DFT results

Compound & Space group & Case & Functional & Remark & Result & observed \\
\hline
orthorhombic platinum silicide & - & uniaxial strain ε = +2% along [001] & LDA & - & volume per atom 14.9 Å³/atom & unstrained PtSi (Pnma): volume 14.95 Å³/atom (diffraction) \\
PbSi$_{5}$ & C2/m & - & r²SCAN & - & density 4.204 g/cm3; mean NN distance 2.396 Å; lattice constant a 17.62 Å; b 3.996 Å; c 8.009 Å; interaxial angle β in the conventional cell 103.1 deg & - \\
CoMn & R$\bar{3}$m & - & r²SCAN & - & density 9.301 g/cm3; mean NN distance 2.424 Å; lattice constant a 2.428 Å; c 23.90 Å; average nearest-neighbor distance at the 12-coordinate Co site 2.433 Å & - \\
Cd$_{2}$Hg$_{2}$ZnSe$_{5}$ & R3m & (10$\bar{1}$0)-plane biaxial strain: +1.2% & HSE06 & - & volume per atom 28.3 Å³/atom & - \\
Ga$_{4}$NP$_{2}$As & P$\bar{4}$m2 & - & GW (G0W0 from r2SCAN) & - & theoretical direct gap E$_{g}$,dir 1.138 eV & - \\
LiRhSSe & R3m & - & r²SCAN & - & formation energy per atom -0.86 eV per atom & - \\
TaNb3C2N2 & P3m1 & - & PBEsol & - & lowest zone-center optical phonon frequency (negative if imaginary) 100.7 cm^-1; ρ$_{ab}$ (phonon-limited, 300 K) 19.79 micro-ohm cm; phonon-limited electrical resistivity ρ$_{c}$ at room temperature 54.03 micro-ohm cm; total EPC strength λ 0.431; electron mean free path at room temperature 4.997 nm & - \\
LaCu$_{2}$Zn$_{2}$B & P4/mmm & - & WC & - & density of states N(E) averaged over approximately E$_{F}$ ± 0.2 eV 0.585 states/eV per atom & - \\
indium gallium aluminum nitride InGaAl2N4 & P-42m & at 10 GPa & r²SCAN & - & ΔV/V -4.696 % & - \\
Ag$_{5}$Sn & C2 & (100)-plane biaxial strain: -2% & r²SCAN & without LO-TO splitting & ω$_{max}$(Γ) 165 cm^-1 & - \\
Hf$_{3}$Al$_{2}$B$_{4}$ & R32 & - & PET-OMat-S (machine-learned potential) & - & θ$_{D}$ from elastic constants 520.1 K & - \\
Sc$_{3}$Ga & Pm$\bar{3}$m & - & LDA & - & lowest zone-center optical phonon frequency (negative if imaginary) 156.5 cm^-1 & - \\
KSnFI$_{2}$ & P2$_{1}$/m & - & MS-PBEl & - & theoretical direct gap E$_{g}$,dir 2.820 eV & - \\
Ga$_{2}$Al$_{2}$P$_{3}$Sb & C2 & - & LDA & without LO-TO splitting & ω$_{max}$(Γ) 439 cm^-1 & - \\
CaMg5As4 & P-3m1 & -3% biaxial strain in the (10-10) plane & optB88-vdW & - & volume per atom 21.8 Å³/atom & - \\
Cu2Sb-type manganese aluminum germanide & - & - & r²SCAN & - & lattice constant a 3.858 Å; c 5.978 Å; density 5.768 g/cm3; mean NN distance 2.521 Å; shortest Al–neighbor distance in the first coordination shell 2.501 Å; d$_{max}$ from Al to its first coordination shell 2.730 Å & a = 3.914 Å, density 5.65 g/cm³ (tetragonal) \\
Pt$_{2}$Cu & I4/mmm & - & BEEF-vdW & - & density of states N(E) averaged over approximately E$_{F}$ ± 0.2 eV 1.256 states/eV per atom; average electron speed at the Fermi level 3.351 10⁵ m/s; direction-averaged Drude plasma frequency 6.269 eV; free-carrier plasma energy in the ab plane 6.737 eV; c-axis Drude plasma frequency 5.207 eV; ρ × λ (directional average) 6.275 10⁻¹⁶ Ω m² & - \\
MgLaCu2Ge2 & P-3m1 & on the lattice of MgLaPd2Ge2 & HSE06 & - & density of states N(E) averaged over approximately E$_{F}$ ± 0.2 eV 0.340 states/eV per atom & - \\
Lu$_{3}$As$_{2}$Bi & P$\bar{3}$m1 & - & r²SCAN & - & volume per atom 24.9 Å³/atom & - \\
Ba$_{2}$H$_{3}$Cl & P$\bar{3}$m1 & - & r²SCAN & - & volume per atom 20.6 Å³/atom & - \\
ScPd & Pm$\bar{3}$m & - & PET-OMAD-S (machine-learned potential) & - & volume per atom 17.4 Å³/atom & volume 17.69 Å³/atom (diffraction) \\
ordered ZnSe$_{0.2}$Te$_{0.8}$ & I$\bar{4}$m2 & - & Stillinger-Weber (force field) & - & bulk modulus K 59 GPa & - \\
ZnAsSe$_{2}$S & P$\bar{1}$ & in the ZnPSe$_{2}$S lattice & HSE06+D3(BJ) & - & theoretical direct gap E$_{g}$,dir 2.074 eV & - \\
CdMg3S3Se & Pmm2 & - & SevenNet-l3i5+D3(BJ) (machine-learned potential) & - & formation energy per atom -1.22 eV per atom & - \\
Ti$_{4}$Pt$_{4}$Pb$_{3}$Si & Pmm2 & - & PET-OMat-S (machine-learned potential) & - & lowest zone-center optical phonon frequency (negative if imaginary) 59.43 cm^-1; average lattice thermal conductivity at room temperature 8.791 W m⁻¹ K⁻¹; average lattice thermal conductivity of the isotopically pure crystal at room temperature 8.841 W m⁻¹ K⁻¹ & - \\
Zr5TiO6 & P-6 & - & rSCAN & doubtful: it includes the strain energy of another functional's geometry & formation energy per atom -2.93 eV per atom & - \\
titanium disulfide & P4$_{2}$/mnm & 4 GPa & GFN1-xTB (tight binding) & doubtful: it relaxed to a cell whose proportions differ from the given one's by over 8% & theoretical direct gap E$_{g}$,dir 0.150 eV & - \\
ordered Si$_{0.5}$Ge$_{0.5}$ & Imm2 & (001)-plane biaxial strain: -2.4% & GW (G0W0 from r2SCAN) & - & theoretical direct gap E$_{g}$,dir 1.148 eV & - \\
Mo$_{2}$P$_{3}$ & P$\bar{6}$m2 & - & PBEsol & without LO-TO splitting & ω$_{max}$(Γ) 555 cm^-1 & - \\
15R-silicon carbide & - & uniaxial strain ε = +1.6% along [11$\bar{2}$0] & non-SCC DFTB (tight binding) & without LO-TO splitting & ω$_{max}$(Γ) 794 cm^-1 & unstrained SiC (15R, R3m): highest zone-centre phonon 965 cm⁻¹ (Raman) \\
CaAg$_{2}$Se$_{2}$ & P$\bar{3}$m1 & - & vdW-DF-C09 & - & formation energy per atom -0.89 eV per atom & - \\
Ti$_{2}$AgPdGa$_{2}$ & P$\bar{6}$m2 & 12 GPa & r²SCAN & - & density of states N(E) averaged over approximately E$_{F}$ ± 0.2 eV 0.651 states/eV per atom & - \\